Measurements on unstrained Ca6GeO2Si (alloy, Pnma) find a band gap of 0.84 eV (diffuse reflectance). When Ca6GeO2Si (Imm2, No. 44) (+2.4% uniaxial strain parallel to [100]) is calculated with HSE06@PBE, the calculated smallest direct gap is 0.733 eV.